{"compound": "Ta8Ru3Zn intermetallic", "space_group": "P4/mmm", "method": "DFT (r2SCAN)", "C33 [GPa]": 312.7, "C44 [GPa]": 101.9, "Voigt-Reuss-Hill Poisson ratio ν_VRH": 0.397}
{"compound": "nickel niobium oxide NiNb2O6", "space_group": "P-421m", "method": "MACE-MPA-0 (machine-learned potential)", "remark": "without LO-TO splitting", "highest optical phonon frequency at Γ [cm-1]": 827, "expt.": "NiNb2O6 (columbite, orthorhombic, Pbcn): highest zone-centre phonon = 882 cm⁻¹ (powder, 300 K, micro-Raman)"}
{"compound": "Sc5AlB2N8", "space_group": "P3m1", "system": "at 3 GPa", "method": "DFT (r2SCAN)", "unit-cell edge length a [Å]": 3.286, "theoretical density [g/cm^3]": 3.394, "mean nearest-neighbour distance [Å]": 1.853, "average Sc-site bond length (4 nearest neighbors) [Å]": 2.050}
{"compound": "MgCdBeSnS4", "space_group": "I-4", "method": "DFT-PBEsol", "electron effective mass [m_e]": 0.47}